Calculated properties

GGA-PBEsol run on TaNi5 [P-62m], -4.5% uniaxial strain along [0001], other dimensions held (remark: without LO-TO splitting) finished: highest Γ-point phonon frequency = 358 cm-1
optB88-vdW run on Ba2CuS3 [Immm] (remark: without LO-TO splitting) finished: highest Γ-point phonon frequency = 284 cm-1
r²SCAN run on SiGe [P3m1], +3% biaxial strain in the (0001) plane (remark: without LO-TO splitting) finished: highest Γ-point phonon frequency = 406 cm-1; vs expt.: Si0.5Ge0.5 (diamond-type random alloy, Fd-3m): highest zone-centre phonon 490 cm⁻¹ (film, 300 K, Raman scattering)
GGA-PBEsol run on Ag2AuTlTiSe4 [P-42m], on the lattice of Ag2AuTlTiS4 (remark: without LO-TO splitting) finished: highest Γ-point phonon frequency = 331 cm-1
r²SCAN run on AgNO3 [R-3c], +4.5% shear strain between [0001] and [11-20] (remark: without LO-TO splitting) finished: highest Γ-point phonon frequency = 1336 cm-1
r²SCAN run on ZrTi3N2 [Imma] (remark: without LO-TO splitting) finished: highest Γ-point phonon frequency = 626 cm-1
r²SCAN run on FrCs2I3Br6 [C2/m], on the lattice of FrCs2I3Cl6 (remark: without LO-TO splitting) finished: highest Γ-point phonon frequency = 185 cm-1
r²SCAN run on Ti2Bi [I4/mmm], +1% biaxial strain in the (100) plane (remark: without LO-TO splitting) finished: highest Γ-point phonon frequency = 274 cm-1
PET-MAD-S 1.6 (machine-learned potential) run on NaLiAgBi [F-43m], on the lattice of NaLiAgSb (remark: without LO-TO splitting) finished: highest Γ-point phonon frequency = 259 cm-1
PET-OMAD-S (machine-learned potential) run on CdHgSeTe [R3m] (remark: without LO-TO splitting) finished: highest Γ-point phonon frequency = 155 cm-1
SevenNet-0 (machine-learned potential) run on CrGe2 [I4/mmm] (remark: without LO-TO splitting) finished: highest Γ-point phonon frequency = 170 cm-1
r²SCAN run on Ti2Ru3Al [P4/mmm], +3.6% biaxial strain in the (001) plane, other dimensions held (remark: without LO-TO splitting) finished: highest Γ-point phonon frequency = 350 cm-1
PET-MAD-S 1.6 (machine-learned potential) run on LuPb [Cmcm], on the lattice of ScPb (remark: without LO-TO splitting) finished: highest Γ-point phonon frequency = 142 cm-1
r²SCAN run on Ge3Se4O2 [P1], -1.2% biaxial strain in the (010) plane (remark: without LO-TO splitting) finished: highest Γ-point phonon frequency = 798 cm-1
GGA-PBEsol run on TlNO3 [R3m] (remark: without LO-TO splitting) finished: highest Γ-point phonon frequency = 1324 cm-1
GGA-PBEsol run on Ta2W3 [R-3m] (remark: without LO-TO splitting) finished: highest Γ-point phonon frequency = 203 cm-1
r²SCAN run on KCd2InSe4 [I-42m] (remark: without LO-TO splitting) finished: highest Γ-point phonon frequency = 218 cm-1
SOGGA11 run on NbPt2 [Immm], +1.6% biaxial strain in the (001) plane, other dimensions held (remark: without LO-TO splitting) finished: highest Γ-point phonon frequency = 162 cm-1
rev-vdW-DF2 run on 1T-PdSe2 (remark: without LO-TO splitting) finished: highest Γ-point phonon frequency = 220 cm-1; vs expt.: PdSe2 (orthorhombic puckered pentagonal layered, Pbca): highest zone-centre phonon 271.5 cm⁻¹ (300 K, Raman)
GGA-PBEsol run on Fe5S4 [I4/m] (remark: without LO-TO splitting) finished: highest Γ-point phonon frequency = 462 cm-1
HSE run on CdHfO3 [Cmcm], on the lattice of CaHfO3 (remark: without LO-TO splitting) finished: highest Γ-point phonon frequency = 693 cm-1
GGA-PBEsol run on BaPtBiO6 [P312], -0.5% uniaxial strain along [11-20] (remark: without LO-TO splitting) finished: highest Γ-point phonon frequency = 630 cm-1
SevenNet-l3i5 (machine-learned potential) run on V3Cu2 [I4/mmm] (remark: doubtful: it relaxed to a cell whose proportions differ from the given one's by over 8%; without LO-TO splitting) finished: highest Γ-point phonon frequency = 280 cm-1
HSE run on Ti2CSb [P63/mmc] (remark: without LO-TO splitting) finished: highest Γ-point phonon frequency = 609 cm-1
DFT-LDA run on CaTlSeBr [R3m] (remark: without LO-TO splitting) finished: highest Γ-point phonon frequency = 221 cm-1
GGA-PBEsol run on Zn4SSeTe2 [P3m1] (remark: without LO-TO splitting) finished: highest Γ-point phonon frequency = 303 cm-1
SevenNet-l3i5 (machine-learned potential) run on ScZrIr2 [Fm-3m] (remark: without LO-TO splitting) finished: highest Γ-point phonon frequency = 194 cm-1
HSE run on CdHe2SnF6 [Fm-3m] (remark: without LO-TO splitting) finished: highest Γ-point phonon frequency = 633 cm-1
r²SCAN run on Pb2SeTe [R-3m], +3% biaxial strain in the (0001) plane, other dimensions held (remark: without LO-TO splitting) finished: highest Γ-point phonon frequency = 128 cm-1
r²SCAN run on PtPd [P-6m2] (remark: without LO-TO splitting) finished: highest Γ-point phonon frequency = 199 cm-1
GGA-PBEsol run on MgCdZnWO6 [R3] (remark: without LO-TO splitting) finished: highest Γ-point phonon frequency = 808 cm-1
GGA-PBEsol run on Na2ThPbSeS3 [Pm] (remark: without LO-TO splitting) finished: highest Γ-point phonon frequency = 273 cm-1